Relaxed structures from a DFT study of Ir on Ca's site in CaF2 (Fm-3m)

They can include metastable forms and reference structures, such as a clean host or a free molecule. Learned potentials proposed many of the starting structures, and made any amorphous part.

A periodic cell (Ca19F40Ir, charge +1), relaxed in HSE06 with forces of up to 0.34 eV/Å left:
60
Lattice="-2.7192 5.4383 8.1575 8.1575 5.4383 2.7192 -8.1575 5.4383 -2.7192" pbc="T T T"
F -6.91 6.423 -1.481
F -4.154 6.813 -1.371
Ca -2.735 2.768 -0.076
Ca -5.409 5.347 0.025
Ca -2.746 8.132 -0.001
F -1.01 9.617 1.219
F 1.391 3.91 1.346
F -6.803 6.793 1.268
F -4.074 6.788 1.312
F -1.342 4.033 1.392
F -4.058 4.074 1.391
F 1.329 6.614 1.354
F -1.372 6.838 1.385
F 3.991 6.773 1.373
F -3.972 9.507 1.351
F 1.647 9.181 1.65
Ca 0.014 2.719 2.719
Ca -2.708 5.444 2.726
Ca 2.759 5.412 2.714
Ca -5.451 8.141 2.684
Ca -2.745 10.885 2.709
Ca 0.08 8.095 2.762
F 6.924 6.686 3.721
F -4.06 6.807 3.942
F 1.382 4.068 4.048
F -6.884 9.506 4.046
F -1.392 9.52 3.968
F -4.143 9.558 4.029
F -1.387 12.254 3.953
F 1.424 6.757 4.102
F 4.166 6.809 4.085
F -4.1 12.247 4.083
F -1.332 4.061 4.178
F -1.327 6.794 4.165
F 1.342 9.507 4.189
F -9.641 9.631 4.408
Ca 0.027 5.429 5.42
Ca -2.8 8.22 5.368
Ca 2.733 8.173 5.446
Ca -5.477 10.902 5.419
Ca -0.01 10.872 5.404
Ca -2.732 13.596 5.412
F -4.364 7.132 6.482
F -1.346 9.475 6.746
F 1.34 12.242 6.74
F -1.376 12.282 6.739
F 1.253 6.808 6.781
F -6.71 9.542 6.758
F 1.355 9.526 6.819
F -4.047 9.7 6.777
F -4.109 12.404 6.784
F -1.71 6.693 6.914
F 4.084 9.521 6.863
Ca 0.029 8.184 8.133
Ca -2.719 10.877 8.144
Ca 2.691 10.967 8.106
Ca 0.016 13.549 8.207
F 1.437 9.502 9.502
F 4.194 9.892 9.609
Ir 5.436 10.87 10.87

A periodic cell (Ca19F40Ir, net moment 3 μB), relaxed in HSE06:
60
Lattice="-2.7192 5.4383 8.1575 8.1575 5.4383 2.7192 -8.1575 5.4383 -2.7192" pbc="T T T"
F -4.079 4.079 -1.358
F -6.798 6.797 -1.361
F -4.08 6.801 -1.358
Ir 0.001 0.001 0.001
Ca -2.717 2.718 0.001
Ca -5.438 5.439 -0.003
Ca 0.001 5.439 0.001
Ca -2.716 8.16 0.002
F -4.078 4.08 1.363
F -1.361 4.078 1.362
F 1.364 4.079 1.361
F -6.794 6.8 1.358
F -4.077 6.799 1.362
F -1.359 6.798 1.361
F 1.362 6.799 1.361
F 4.081 6.799 1.36
F -4.075 9.517 1.361
F -1.361 9.514 1.365
F 1.361 9.517 1.36
Ca 0.002 2.717 2.715
Ca -2.72 5.44 2.723
Ca 2.723 5.438 2.721
Ca -5.436 8.159 2.719
Ca 0.002 8.16 2.719
Ca -2.717 10.878 2.72
F -1.358 4.078 4.081
F 1.361 4.078 4.078
F -4.08 6.799 4.083
F -1.358 6.8 4.079
F 1.361 6.798 4.079
F 4.083 6.8 4.082
F 6.799 6.795 4.077
F -9.516 9.521 4.082
F -6.8 9.516 4.077
F -4.078 9.518 4.08
F -1.36 9.516 4.08
F 1.363 9.517 4.076
F -4.078 12.238 4.081
F -1.359 12.239 4.078
Ca 0 5.439 5.439
Ca -2.719 8.156 5.44
Ca 2.719 8.157 5.439
Ca -5.44 10.879 5.437
Ca 0.003 10.877 5.436
Ca -2.719 13.6 5.444
F -4.078 6.8 6.798
F -1.356 6.803 6.794
F 1.358 6.799 6.798
F -4.079 9.517 6.797
F -1.358 9.519 6.798
F 1.359 9.517 6.797
F 4.077 9.516 6.801
F -4.081 12.238 6.798
F -1.357 12.239 6.796
F 1.361 12.237 6.796
Ca -0.001 8.157 8.158
Ca 2.721 10.877 8.161
Ca -0.001 13.599 8.158
F 1.363 9.516 9.517
F 4.08 9.519 9.52

A periodic cell (Ca19F40Ir, charge -1), relaxed in HSE06 with forces of up to 0.16 eV/Å left:
60
Lattice="-2.7192 5.4383 8.1575 8.1575 5.4383 2.7192 -8.1575 5.4383 -2.7192" pbc="T T T"
F -6.667 6.934 -1.208
Ca -2.775 2.742 -0.009
Ca -5.487 5.439 -0.031
Ca -0.007 5.439 -0.002
Ca -2.774 8.136 -0.009
F -1.381 4.08 1.327
F -1.381 6.797 1.327
F -4.097 4.083 1.359
F 1.344 4.124 1.361
F -6.804 6.797 1.434
F -4.097 6.794 1.359
F 1.344 6.753 1.361
F -1.353 9.438 1.425
F -4.11 9.486 1.397
F 1.491 9.381 1.511
Ca 0.065 2.735 2.721
Ca -2.726 5.439 2.7
Ca 2.75 5.439 2.718
Ir 6.843 5.439 2.714
Ca -5.449 8.149 2.747
Ca 0.065 8.142 2.72
Ca -2.752 10.877 2.723
F -9.374 9.387 3.918
F -1.359 4.085 4
F -1.359 6.792 4
F 1.373 4.083 4.09
F -4.088 6.79 4.079
F 1.373 6.795 4.09
F 4.047 6.83 4.116
F 6.804 6.879 4.144
F -6.732 9.527 4.094
F -4.043 9.514 4.082
F -1.342 9.524 4.069
F -4.042 12.24 4.082
F -1.342 12.229 4.07
F 1.353 9.519 4.153
Ca -2.647 8.154 5.424
Ca -5.405 10.877 5.444
Ca -2.647 13.6 5.424
Ca -0.021 5.439 5.465
Ca 2.709 8.167 5.467
Ca -0.006 10.877 5.457
F -1.217 6.929 6.637
F -4.079 6.874 6.719
F 1.426 6.789 6.813
F -6.749 9.54 6.792
F -4.062 9.51 6.788
F 1.346 9.515 6.822
F 4.069 9.525 6.799
F -1.366 9.553 6.802
F -6.749 12.214 6.792
F -4.062 12.244 6.788
F -1.366 12.2 6.802
F 1.346 12.239 6.822
Ca -0.054 8.099 8.155
Ca 2.651 10.877 8.159
Ca -0.054 13.655 8.155
F 4.078 9.441 9.439
F 1.311 9.479 9.5
F 1.311 12.275 9.5

A periodic cell (Ca19F40Ir, charge -2, net moment 1 μB), relaxed in HSE06 with forces of up to 0.19 eV/Å left:
60
Lattice="-2.7192 5.4383 8.1575 8.1575 5.4383 2.7192 -8.1575 5.4383 -2.7192" pbc="T T T"
F -6.681 6.929 -1.197
Ca -2.743 8.211 -0.05
Ca -2.744 2.685 0.015
Ca -5.46 5.443 -0.036
Ca 0.005 5.442 0.006
F -4.101 4.079 1.294
F -1.378 4.227 1.287
F -4.085 6.806 1.332
F -1.363 6.878 1.318
F 1.304 4.111 1.381
F 3.914 4.057 1.355
F -6.776 6.798 1.44
F 1.343 6.755 1.388
F -4.123 9.481 1.404
F 1.517 9.376 1.523
F -1.342 9.466 1.473
Ca 2.733 5.442 2.725
Ir 6.848 5.442 2.71
Ca -2.716 5.462 2.652
Ca -5.428 8.149 2.748
Ca 0.056 8.158 2.725
Ca -2.732 10.92 2.675
Ca 0.052 2.741 2.753
F -9.382 9.382 3.922
F -1.35 4.097 4.007
F -1.369 6.789 3.996
F 1.371 4.091 4.112
F -4.072 6.815 4.055
F 1.315 6.806 4.106
F 3.926 6.811 4.101
F -6.732 9.519 4.091
F -4.034 9.53 4.074
F -1.326 9.516 4.096
F -4.038 12.25 4.071
F 1.362 9.534 4.157
F -1.293 12.187 4.209
F 6.506 7.231 4.498
Ca -2.649 8.156 5.416
Ca -5.382 10.866 5.45
Ca -2.646 13.578 5.41
Ca -0.027 5.438 5.468
Ca 2.717 8.176 5.462
Ca 0.018 10.87 5.492
F -1.201 6.94 6.631
F 4.102 9.573 6.638
F -4.067 6.859 6.669
F 1.431 6.773 6.816
F -6.731 9.542 6.771
F -4.042 9.452 6.776
F 1.353 9.494 6.834
F -1.351 9.552 6.821
F -4.016 12.1 6.797
F -6.742 12.222 6.78
F 1.374 12.23 6.826
F -1.329 12.205 6.861
Ca -0.055 8.095 8.171
Ca 2.681 10.837 8.201
Ca -0.034 13.65 8.163
F 3.786 9.092 9.072
F 1.297 12.279 9.49

A periodic cell (Ca19F40Ir, charge -3), relaxed in HSE06 with forces of up to 0.15 eV/Å left:
60
Lattice="-2.7192 5.4383 8.1575 8.1575 5.4383 2.7192 -8.1575 5.4383 -2.7192" pbc="T T T"
F -5.672 7.907 -0.218
Ca -2.745 2.723 -0.079
Ca -2.874 8.144 -0.102
Ca -5.542 5.595 0.022
Ir 0.221 11.111 1.212
F -4.125 4.078 1.299
F -1.434 4.073 1.268
F 1.197 4.195 1.311
F -1.354 6.698 1.265
F 1.315 6.875 1.322
F 1.537 9.531 1.301
F -4.186 9.626 1.339
F -4.007 6.766 1.381
F 3.976 6.778 1.394
F -1.757 9.142 1.53
F -6.827 6.743 1.661
Ca -2.692 5.403 2.641
Ca -5.399 8.17 2.637
Ca -0.034 8.268 2.647
Ca 2.637 5.388 2.677
Ca -2.59 10.871 2.67
Ca 0.146 2.613 2.765
F -9.356 9.358 3.889
F -1.389 4.077 3.987
F -4.072 6.761 3.998
F -1.368 6.789 3.959
F 1.344 6.809 4.018
F 6.771 6.951 4.027
F -6.71 9.476 4.046
F -4.019 9.489 4.019
F -4.046 12.221 4.025
F 1.285 4.139 4.141
F 4.093 6.813 4.059
F 1.367 9.467 4.104
F -1.389 12.249 4.14
F -1.366 9.489 4.181
Ca -0.044 5.447 5.425
Ca -2.725 8.088 5.439
Ca 2.712 8.131 5.402
Ca -5.389 10.835 5.352
Ca -2.725 13.63 5.446
Ca -0.022 10.804 5.48
F -4.266 6.927 6.607
F -1.208 6.933 6.592
F -6.722 12.105 6.638
F 1.424 6.732 6.727
F -6.733 9.477 6.721
F -4.051 9.542 6.726
F 4.078 9.505 6.717
F -4.074 12.198 6.726
F 1.352 9.45 6.782
F -1.365 12.18 6.803
F -1.381 9.509 6.852
F 1.367 12.201 6.898
Ca -2.769 10.886 8.113
Ca 0.019 13.599 8.101
Ca 2.726 10.847 8.157
Ca -0.171 8.022 8.297
F 3.912 9.362 9.378
F 1.287 9.576 9.415

A periodic cell (Ca19F40Ir, charge -4, net moment 1 μB), relaxed in HSE06 with forces of up to 0.14 eV/Å left:
60
Lattice="-2.7192 5.4383 8.1575 8.1575 5.4383 2.7192 -8.1575 5.4383 -2.7192" pbc="T T T"
F -6.608 6.963 -1.225
Ca -2.662 2.693 -0.056
Ca -5.435 5.47 -0.047
Ca -2.71 8.36 0.103
Ir -0.815 10.307 0.576
F -1.345 6.731 1.14
F -4.021 4.116 1.226
F -1.339 4.154 1.309
F -4.174 6.782 1.272
F 1.295 6.75 1.316
F -4.329 9.661 1.327
F 1.3 4.101 1.37
F 3.89 4.193 1.386
F -6.789 6.907 1.442
F 1.805 9.183 1.701
Ca -0.175 8.32 2.537
Ca -2.685 5.574 2.603
F -2.613 8.347 2.568
Ca -2.659 10.742 2.636
Ca 0.005 2.715 2.716
Ca 2.618 5.552 2.708
Ca -5.307 8.198 2.729
F -9.377 9.423 3.906
F -1.373 4.094 3.989
F -4.098 6.747 4.044
F -1.299 6.712 4.032
F 3.983 6.875 4
F -6.733 9.569 4.036
F -4.018 12.281 3.958
F 1.273 4.154 4.068
F 1.323 6.912 4.082
F -4.108 9.596 4.173
F -1.226 9.592 4.244
F 1.453 9.674 4.207
F -1.306 12.247 4.175
F 6.573 7.086 4.317
Ca -2.66 8.141 5.328
Ca -0.007 5.48 5.438
Ca 2.769 8.224 5.392
Ca -5.348 10.968 5.426
Ca -2.693 13.617 5.388
Ca 0.076 10.941 5.487
F -4.163 6.965 6.577
F -1.191 6.977 6.647
F 4.167 9.607 6.569
F -3.834 12.055 6.642
F -6.611 9.59 6.693
F 1.448 6.83 6.785
F -3.958 9.486 6.797
F -1.262 9.577 6.849
F 1.414 9.55 6.842
F -1.238 12.247 6.836
F -6.685 12.281 6.77
F 1.438 12.288 6.831
Ca -2.669 10.853 8.111
Ca 0.019 13.663 8.127
Ca 0.023 8.162 8.169
Ca 2.753 10.868 8.248
F 3.51 8.902 8.864
F 1.303 12.296 9.491

A periodic cell (Ca19F40Ir, charge -5), relaxed in HSE06 with forces of up to 0.24 eV/Å left:
60
Lattice="-2.7192 5.4383 8.1575 8.1575 5.4383 2.7192 -8.1575 5.4383 -2.7192" pbc="T T T"
F -4.083 6.682 -1.356
F -6.677 6.956 -1.178
Ca -2.608 2.651 -0.011
Ca -5.436 5.445 0.007
Ca -2.755 8.267 -0.049
Ir -0.977 10.1 0.002
F -1.414 6.658 1.093
F -3.991 4.093 1.326
F -1.315 4.119 1.345
F -4.181 6.757 1.318
F -4.39 9.634 1.335
F 1.298 4.1 1.361
F 3.809 4.137 1.416
F 3.989 6.814 1.36
F -6.764 6.898 1.449
F 1.211 6.781 1.476
F 1.673 9.344 1.568
Ca -0.272 8.37 2.26
Ca -2.704 10.74 2.415
F -2.563 8.414 2.462
Ca -2.668 5.581 2.641
Ca 2.609 5.561 2.739
Ca -0.014 2.766 2.816
Ca -5.287 8.179 2.782
F -9.177 9.367 3.869
F -3.951 12.228 3.881
F -1.387 4.263 4.014
F -3.983 6.804 4.031
F -1.196 6.866 3.972
F 4.026 6.877 3.985
F -1.16 9.812 4
F 1.254 4.157 4.09
F -6.623 9.609 4.076
F 1.448 6.875 4.208
F -4.036 9.612 4.172
F 1.504 9.665 4.232
F -1.237 12.509 4.435
F 6.608 7.08 4.458
Ca -2.622 8.205 5.29
Ca 0.02 5.528 5.423
Ca -5.299 11.033 5.426
Ca 2.792 8.24 5.539
Ca 0.088 10.994 5.508
Ca -2.815 13.788 5.624
F -4.195 7.082 6.505
F -1.22 6.967 6.634
F -3.713 12.019 6.631
F -1.31 9.534 6.741
F 4.185 9.686 6.72
F 1.4 6.814 6.815
F -6.604 9.522 6.765
F -3.97 9.532 6.837
F 1.325 9.601 6.842
F 1.521 12.324 6.848
F -1.108 12.145 7.068
Ca -2.64 10.834 8.145
Ca 0.024 8.123 8.181
Ca 0.113 13.686 8.153
F 2.988 8.339 8.411
Ca 2.814 10.707 8.456

A periodic cell (Ca19F40Ir, net moment 1 μB), relaxed in HSE06:
60
Lattice="-2.7192 5.4383 8.1575 8.1575 5.4383 2.7192 -8.1575 5.4383 -2.7192" pbc="T T T"
F -6.872 6.62 -1.608
F -4.145 6.793 -1.344
Ir 0.001 0.001 0.001
Ca -2.708 2.703 -0.037
Ca -5.442 5.381 -0.004
Ca 0.001 5.439 0.001
Ca -2.76 8.128 0.055
F -1.384 6.638 1.312
F -6.795 6.793 1.267
F -4.186 9.515 1.349
F -1.357 3.928 1.384
F 1.385 3.977 1.376
F -4.065 4.059 1.368
F 1.347 6.72 1.351
F -4.111 6.769 1.364
F 4.047 6.802 1.363
F 1.412 9.375 1.485
F -1.619 9.205 1.639
Ca 0.006 2.698 2.72
Ca -2.729 5.414 2.722
Ca 2.716 5.418 2.712
Ca -0.012 8.124 2.741
Ca -5.469 8.159 2.712
Ca -2.734 10.815 2.73
F 6.869 6.527 3.916
F -4.086 6.801 4.03
F -1.376 6.768 3.985
F -1.358 12.251 4.013
F -1.359 4.066 4.146
F 1.311 4.074 4.069
F 1.401 6.797 4.084
F 4.141 6.793 4.081
F -6.858 9.523 4.077
F -4.118 9.52 4.075
F 1.369 9.516 4.129
F -4.029 12.243 4.09
F -1.341 9.549 4.174
F -9.586 9.79 4.243
Ca 0.017 5.502 5.429
Ca -2.705 8.192 5.418
Ca 2.751 8.158 5.447
Ca -5.433 10.898 5.447
Ca 0.011 10.903 5.437
Ca -2.723 13.618 5.439
F -1.098 7.112 6.52
F -4.129 6.941 6.674
F 1.469 6.801 6.81
F -6.764 9.514 6.796
F 1.393 9.547 6.795
F -4.064 9.596 6.808
F -1.333 9.679 6.847
F -4.102 12.34 6.783
F 1.348 12.257 6.79
F -1.36 12.389 6.775
F 4.078 9.523 6.892
Ca 0.043 8.188 8.104
Ca 2.724 10.936 8.162
Ca -0.009 13.614 8.195
F 1.427 9.524 9.503
F 4.155 9.697 9.767

A periodic cell (Ca19F40Ir, charge +3), relaxed in DD-RSH-CAM:
60
Lattice="-2.7192 5.4383 8.1575 8.1575 5.4383 2.7192 -8.1575 5.4383 -2.7192" pbc="T T T"
F -7.036 6.572 -1.581
F -4.205 4.067 -1.322
F -4.205 6.811 -1.322
Ir 0.001 0.001 0.001
Ca -2.784 2.808 0.024
Ca 0.001 5.439 0.001
Ca -2.783 8.07 0.024
Ca -5.393 5.439 0.094
F -1.135 9.745 1.121
F 1.122 9.745 1.138
F -6.802 6.818 1.26
F -1.351 4.031 1.413
F 1.413 4.03 1.353
F -4.07 4.098 1.425
F -4.069 6.78 1.425
F -1.351 6.848 1.413
F 1.413 6.848 1.352
F -3.977 9.499 1.355
Ca 2.802 5.439 2.71
Ca -5.437 8.159 2.72
Ca 0.024 2.809 2.785
Ca -2.708 5.439 2.801
Ca 0.024 8.07 2.785
Ca -2.811 10.878 2.764
F 7.021 6.573 3.841
F -1.395 9.505 3.952
F 1.356 9.499 3.979
F -1.395 12.25 3.953
F 1.425 4.098 4.071
F 1.425 6.78 4.071
F 4.18 6.817 4.075
F -6.897 9.499 4.084
F -4.142 9.537 4.088
F -4.142 12.218 4.088
F -1.322 4.067 4.206
F -4.073 6.817 4.18
F -1.322 6.811 4.206
F -9.738 9.744 4.318
Ca 0.094 5.439 5.395
Ca -2.741 8.246 5.374
Ca 2.72 8.158 5.439
Ca -5.519 10.877 5.449
Ca -0.009 10.877 5.358
Ca -2.741 13.508 5.374
F -1.366 9.469 6.746
F 1.352 9.536 6.734
F 1.352 12.218 6.734
F -1.367 12.286 6.746
F 1.26 6.817 6.804
F -4.13 9.469 6.806
F -4.13 12.286 6.806
F 4.085 9.499 6.899
F -3.839 6.572 7.021
F -1.582 6.571 7.038
Ca 0.066 8.246 8.135
Ca 2.676 10.877 8.065
Ca 0.066 13.508 8.135
F 1.487 9.505 9.481
F 1.488 12.25 9.481
F 4.32 9.745 9.74

A periodic cell (Ca19F40Ir, charge +2, net moment 1 μB), relaxed in DD-RSH-CAM with forces of up to 0.12 eV/Å left:
60
Lattice="-2.7192 5.4383 8.1575 8.1575 5.4383 2.7192 -8.1575 5.4383 -2.7192" pbc="T T T"
F -6.991 6.631 -1.733
F -4.223 4.061 -1.312
F -4.198 6.8 -1.314
Ir 0.001 0.001 0.002
Ca -2.779 2.777 0.023
Ca 0.001 5.439 0.001
Ca -5.39 5.448 0.091
Ca -2.774 8.088 0.08
F -6.79 6.829 1.245
F 0.972 9.683 1.177
F 1.419 6.85 1.336
F -4.148 9.496 1.345
F -1.363 3.919 1.413
F 1.406 4.026 1.375
F -4.064 4.087 1.412
F -1.357 6.656 1.356
F -4.087 6.772 1.451
F -1.512 9.321 1.492
Ca 2.759 5.434 2.714
Ca -0.056 8.101 2.735
Ca -5.451 8.181 2.739
Ca -2.771 10.775 2.735
Ca 0.021 2.813 2.806
Ca -2.716 5.424 2.794
F 6.953 6.378 3.9
F -1.363 6.792 4.044
F 1.369 9.514 3.959
F -1.37 12.244 3.956
F 1.355 4.118 4.095
F 1.407 6.809 4.059
F 4.174 6.798 4.061
F -6.892 9.519 4.098
F -4.124 9.507 4.101
F -1.355 9.525 4.114
F -4.072 12.199 4.064
F -1.347 4.072 4.203
F -4.086 6.803 4.2
F -9.671 9.939 4.259
Ca 0.053 5.542 5.424
Ca 2.734 8.136 5.42
Ca -2.661 8.215 5.425
Ca -5.477 10.883 5.445
Ca -0.001 10.892 5.365
Ca -2.739 13.503 5.353
F -1.205 6.996 6.666
F 1.37 9.544 6.708
F 1.347 12.229 6.747
F -1.355 12.398 6.746
F 1.432 6.821 6.814
F -4.137 9.467 6.823
F -1.36 9.661 6.802
F -4.123 12.29 6.784
F 4.073 9.488 6.914
F -3.69 6.632 6.982
Ca 0.057 8.228 8.079
Ca 2.673 10.869 8.068
Ca 0.062 13.539 8.136
F 1.481 9.517 9.473
F 1.505 12.256 9.47
F 4.274 9.685 9.891

A periodic cell (Ca19F40Ir, charge +1), relaxed in DD-RSH-CAM with forces of up to 0.16 eV/Å left:
60
Lattice="-2.7192 5.4383 8.1575 8.1575 5.4383 2.7192 -8.1575 5.4383 -2.7192" pbc="T T T"
F -6.921 6.381 -1.477
F -4.154 6.812 -1.374
Ca -2.736 2.764 -0.078
Ca -5.414 5.345 0.023
Ca -2.761 8.12 0
F -0.976 9.626 1.208
F 1.392 3.896 1.348
F -6.809 6.796 1.275
F -4.082 6.784 1.308
F -1.343 4.034 1.397
F -4.061 4.071 1.387
F 1.324 6.605 1.354
F -1.379 6.837 1.382
F 3.986 6.77 1.373
F -3.968 9.506 1.352
F 1.665 9.161 1.668
Ca 0.016 2.725 2.726
Ca -2.712 5.444 2.724
Ca 2.759 5.414 2.713
Ca -5.449 8.139 2.686
Ca -2.758 10.883 2.72
Ca 0.079 8.098 2.76
F 6.931 6.681 3.685
F -4.056 6.805 3.938
F -1.393 12.255 3.943
F 1.387 4.07 4.049
F -6.884 9.508 4.043
F -1.398 9.522 3.971
F -4.144 9.554 4.033
F 1.425 6.76 4.098
F 4.166 6.807 4.087
F -4.105 12.244 4.083
F -1.325 4.059 4.187
F -1.32 6.793 4.159
F 1.338 9.509 4.193
F -9.649 9.631 4.446
Ca 0.038 5.432 5.412
Ca -2.797 8.216 5.372
Ca 2.731 8.175 5.445
Ca -5.478 10.9 5.419
Ca -0.006 10.87 5.407
Ca -2.734 13.59 5.405
F -4.383 7.153 6.464
F -1.339 9.477 6.749
F 1.342 12.243 6.744
F -1.375 12.28 6.734
F 1.25 6.809 6.779
F -6.704 9.544 6.758
F 1.364 9.53 6.824
F -4.042 9.709 6.777
F -4.111 12.419 6.783
F -1.742 6.689 6.922
F 4.09 9.518 6.857
Ir -2.715 5.439 8.143
Ca 0.041 8.192 8.132
Ca -2.719 10.876 8.144
Ca 2.696 10.97 8.108
Ca 0.018 13.551 8.209
F 1.435 9.502 9.505
F 4.202 9.933 9.61

A periodic cell (Ca19F40Ir, net moment 3 μB), relaxed in DD-RSH-CAM:
60
Lattice="-2.7192 5.4383 8.1575 8.1575 5.4383 2.7192 -8.1575 5.4383 -2.7192" pbc="T T T"
F -4.079 4.079 -1.358
F -6.798 6.797 -1.361
F -4.08 6.801 -1.358
Ir 0.001 0.001 0.001
Ca -2.717 2.718 0.001
Ca -5.438 5.439 -0.003
Ca 0.001 5.439 0.001
Ca -2.716 8.16 0.002
F -4.078 4.08 1.363
F -1.361 4.078 1.362
F 1.364 4.079 1.361
F -6.794 6.8 1.358
F -4.077 6.799 1.362
F -1.359 6.798 1.361
F 1.362 6.799 1.361
F 4.081 6.799 1.36
F -4.075 9.517 1.361
F -1.361 9.514 1.365
F 1.361 9.517 1.36
Ca 0.002 2.717 2.715
Ca -2.72 5.44 2.723
Ca 2.723 5.438 2.721
Ca -5.436 8.159 2.719
Ca 0.002 8.16 2.719
Ca -2.717 10.878 2.72
F -1.358 4.078 4.081
F 1.361 4.078 4.078
F -4.08 6.799 4.083
F -1.358 6.8 4.079
F 1.361 6.798 4.079
F 4.083 6.8 4.082
F 6.799 6.795 4.077
F -9.516 9.521 4.082
F -6.8 9.516 4.077
F -4.078 9.518 4.08
F -1.36 9.516 4.08
F 1.363 9.517 4.076
F -4.078 12.238 4.081
F -1.359 12.239 4.078
Ca 0 5.439 5.439
Ca -2.719 8.156 5.44
Ca 2.719 8.157 5.439
Ca -5.44 10.879 5.437
Ca 0.003 10.877 5.436
Ca -2.719 13.6 5.444
F -4.078 6.8 6.798
F -1.356 6.803 6.794
F 1.358 6.799 6.798
F -4.079 9.517 6.797
F -1.358 9.519 6.798
F 1.359 9.517 6.797
F 4.077 9.516 6.801
F -4.081 12.238 6.798
F -1.357 12.239 6.796
F 1.361 12.237 6.796
Ca -0.001 8.157 8.158
Ca 2.721 10.877 8.161
Ca -0.001 13.599 8.158
F 1.363 9.516 9.517
F 4.08 9.519 9.52

A periodic cell (Ca19F40Ir, charge -1), relaxed in DD-RSH-CAM:
60
Lattice="-2.7192 5.4383 8.1575 8.1575 5.4383 2.7192 -8.1575 5.4383 -2.7192" pbc="T T T"
F -6.637 6.96 -1.181
Ca -2.775 2.75 -0.009
Ca -5.481 5.439 -0.019
Ca -0.009 5.439 -0.002
Ca -2.775 8.127 -0.009
F -1.386 4.082 1.325
F -1.386 6.796 1.325
F -4.098 4.084 1.359
F 1.337 4.127 1.36
F -6.812 6.796 1.442
F -4.098 6.794 1.359
F 1.337 6.75 1.361
F -1.374 9.441 1.427
F -4.114 9.488 1.394
F 1.521 9.356 1.538
Ca 0.054 2.734 2.72
Ca -2.725 5.439 2.702
Ca 2.743 5.439 2.713
Ir 6.858 5.439 2.715
Ca 0.054 8.143 2.72
Ca -5.45 8.15 2.744
Ca -2.757 10.877 2.732
F -9.342 9.362 3.892
F -1.365 4.086 3.995
F -1.365 6.791 3.995
F 1.369 4.082 4.086
F -4.091 6.791 4.075
F 1.369 6.795 4.086
F 4.044 6.828 4.113
F 6.784 6.875 4.146
F -6.72 9.526 4.093
F -4.042 9.516 4.081
F -1.349 9.525 4.074
F -4.041 12.238 4.081
F -1.349 12.229 4.074
F 1.346 9.519 4.161
Ca -2.655 8.154 5.425
Ca -5.406 10.877 5.446
Ca -2.655 13.6 5.426
Ca -0.008 5.439 5.456
Ca 2.707 8.166 5.463
Ca -0.012 10.877 5.458
F -1.184 6.954 6.611
F -4.097 6.872 6.719
F 1.437 6.789 6.812
F -6.741 9.541 6.793
F -4.061 9.512 6.787
F 1.346 9.518 6.824
F 4.067 9.525 6.794
F -1.37 9.557 6.805
F -6.741 12.214 6.793
F -4.061 12.242 6.787
F -1.369 12.198 6.805
F 1.346 12.236 6.824
Ca 2.654 10.877 8.147
Ca -0.042 8.11 8.156
Ca -0.042 13.644 8.156
F 4.061 9.444 9.439
F 1.313 9.484 9.5
F 1.314 12.27 9.5

A periodic cell (Ca19F40Ir, charge -2, net moment 1 μB), relaxed in DD-RSH-CAM:
60
Lattice="-2.7192 5.4383 8.1575 8.1575 5.4383 2.7192 -8.1575 5.4383 -2.7192" pbc="T T T"
F -6.644 6.959 -1.165
Ca -2.749 8.203 -0.053
Ca -2.748 2.697 0.018
Ca -5.456 5.441 -0.025
Ca 0.004 5.442 0.005
F -4.105 4.08 1.292
F -1.391 4.236 1.281
F -4.087 6.803 1.332
F -1.371 6.882 1.312
F 1.295 4.117 1.385
F 3.911 4.06 1.355
F 1.335 6.75 1.391
F -4.128 9.48 1.401
F -6.783 6.8 1.453
F -1.36 9.475 1.476
F 1.55 9.349 1.551
Ca 2.73 5.444 2.721
Ir 6.884 5.443 2.712
Ca -2.716 5.461 2.657
Ca -5.428 8.15 2.747
Ca 0.04 8.165 2.72
Ca -2.741 10.922 2.681
Ca 0.042 2.741 2.756
F -9.342 9.351 3.89
F -1.352 4.097 4
F -4.076 6.819 4.048
F -1.375 6.789 3.988
F 1.366 4.093 4.109
F 1.309 6.808 4.1
F 3.92 6.81 4.099
F -6.717 9.515 4.09
F -4.03 9.535 4.073
F -1.336 9.513 4.104
F -4.033 12.247 4.067
F 1.355 9.533 4.169
F -1.301 12.187 4.215
F 6.484 7.244 4.511
Ca -2.661 8.15 5.421
Ca -5.382 10.867 5.45
Ca -2.656 13.574 5.407
Ca -0.017 5.439 5.459
Ca 2.717 8.174 5.462
Ca 0.011 10.868 5.491
F -1.166 6.964 6.604
F 4.092 9.579 6.632
F -4.081 6.851 6.668
F 1.444 6.771 6.812
F -4.042 9.449 6.773
F -6.72 9.541 6.772
F 1.352 9.496 6.838
F -1.353 9.554 6.826
F -4.012 12.094 6.791
F -6.732 12.222 6.783
F 1.373 12.225 6.83
F -1.328 12.2 6.865
Ca -0.044 8.104 8.171
Ca 2.68 10.835 8.193
Ca -0.025 13.64 8.165
F 3.765 9.079 9.059
F 1.296 12.278 9.49
